First-principles data

With SevenNet-0 (machine-learned potential), we obtain for MnVRh<sub>10</sub> (Imm2, #44) (remark: not the ground state) a volume of 14 Å³ per atom. With HSE06+D3(BJ), we obtain for C5H4N2O2 (P21/m) (at 2 GPa) a volume of 9 Å³ per atom. In the lab, C5H4N2O2 (P21/m) at ambient pressure shows a volume of 10.17 Å³/atom (293 K, diffraction). With HSEsol, we obtain for Rh<sub>2</sub>Cu<sub>3</sub> (R-3m, #166) a volume of 12 Å³ per atom. Calculations on TaIr (P4/nmm, #129) with PET-OMat-S (machine-learned potential) yield a volume of 17 Å³ per atom. When TaIr (Pmma) is measured, the volume is 15.47 Å³/atom (diffraction). With SOGGA, we obtain for Mn<sub>3</sub>CoSn<sub>4</sub> (P4/mmm, #123) a volume of 16 Å³ per atom. With DFT (r2SCAN), we obtain for ScAgCr<sub>2</sub>O<sub>8</sub> (I-4m2, #119) (at 8 GPa) a volume of 12 Å³ per atom. With GFN1-xTB (tight binding), we obtain for W (Pm-3n) (+2% uniaxial strain along [111]) a volume of 18 Å³ per atom. When unstrained W (Pm-3n) is measured, the volume is 16.42 Å³/atom (diffraction). Calculations on Cs<sub>3</sub>In<sub>3</sub>P<sub>2</sub> (R-3m, #166) with DFT (PBEsol) yield a volume of 32 Å³ per atom. With r2SCAN+rVV10, we obtain for Sn<sub>3</sub>Br<sub>4</sub>I<sub>2</sub> (P-3m1, #164) (+2% biaxial strain in the (0001) plane) a volume of 37 Å³ per atom. With DFT (r2SCAN), we obtain for barium hexafluoroiridate(IV) (R-3m, #166) (+1.5% uniaxial strain along [11-20]) a volume of 15 Å³ per atom. In experiments on unstrained BaIrF6 (R-3), the volume is 14.38 Å³/atom (293 K, diffraction). With SG4, we obtain for Ca<sub>3</sub>Sc<sub>2</sub>O<sub>6</sub> (I4/mmm, #139) a volume of 14 Å³ per atom. With DFT (PBEsol), we obtain for titanium monoboride (Pnma, #62) (+2.4% biaxial strain in the (010) plane) a volume of 11 Å³ per atom. As measured, unstrained TiB (Pnma) has a volume of 10.67 Å³/atom (diffraction). With DFT (r2SCAN), we obtain for Al4CO4 (Cmc21) a volume of 12 Å³ per atom. When it is measured, the volume is 12.46 Å³/atom (diffraction). Calculations on ordered NaGaSe<sub>0.5</sub>Te<sub>1.5</sub> (Fmm2, #42) with DFT (PBEsol) (remark: doubtful) yield a volume of 26 Å³ per atom. With DFT (PBEsol), we obtain for Cr<sub>3</sub>Ge (Fm-3m, #225) a volume of 12 Å³ per atom. With r2SCAN+D3(BJ), we obtain for S (P21/c) (-3.6% biaxial strain in the (100) plane) a volume of 24 Å³ per atom. Measurements on unstrained S (P21/c) find a volume of 26.50 Å³/atom (diffraction).